DFT results

| formula | space group | case | expt. | theory | result |
|---|---|---|---|---|---|
| C6H11Cl3O2 | P2_1/c | at a pressure of 1 GPa | - | r2SCAN+D3(BJ) | calculated bandgap energy 5.83 eV |
| WInO4 | P-3m1 | -2% biaxial strain parallel to (10-10) | - | PBEsol | calculated bandgap energy 3.22 eV |
| Hf3TaC4 | Pm-3m | - | - | r2SCAN | mean atomic volume 12.0 Å³/atom |
| WGa8 | I4/mmm | - | - | HSE06 | N(E) within ~0.2 eV of EF 0.408 states/eV per atom |
| Cu8Ge | I4/mmm | -0.5% biaxial strain parallel to (001) | - | r2SCAN | a 7.577 angstrom; unit-cell parameter c 3.708 angstrom; mass density 9.065 g/cm^3; mean nearest-neighbour distance 2.508 angstrom; shortest Ge–neighbor distance in the first coordination shell 2.542 angstrom; distance from germanium to the furthest atom in its first coordination sphere 2.585 angstrom |
| Ca2LaAsO6 | P2_1/c | - | - | r2SCAN | mean atomic volume 13.0 Å³/atom |
| C10H10Br4 | P2_1/c | - | a = 6.97, b = 9.88, c = 9.235 Å (single crystal, 298 K, single-crystal X-ray diffraction, on the paper's own axes) | r2SCAN+D3(BJ) | a 6.815 angstrom; unit-cell edge length b 9.915 angstrom; unit-cell parameter c 9.074 angstrom; mass density 2.505 g/cm^3; mean nearest-neighbour distance 1.288 angstrom; ∠(a, c) of the conventional cell 103.4 deg |
| VMoCr2C2 | Pm | - | - | HSE03 | mean atomic volume 10.4 Å³/atom |
| MgCd3SeTe3 | P3m1 | -3.6% biaxial strain parallel to (0001) | - | LDA | calculated bandgap energy 0.29 eV |
| ZrTiCo2 | Fm-3m | - | - | N12 | total magnetic moment per atom 0.27 μB/atom |
| FeCo3Ru4Ni6 | Pm | - | - | PBEsol | total magnetic moment per atom 0.44 μB/atom |
| AuCoO2 | P6_3/mmc | -0.75% uniaxial strain parallel to [0001] | - | PET-OMat-S (machine-learned potential) | mean atomic volume 11.2 Å³/atom |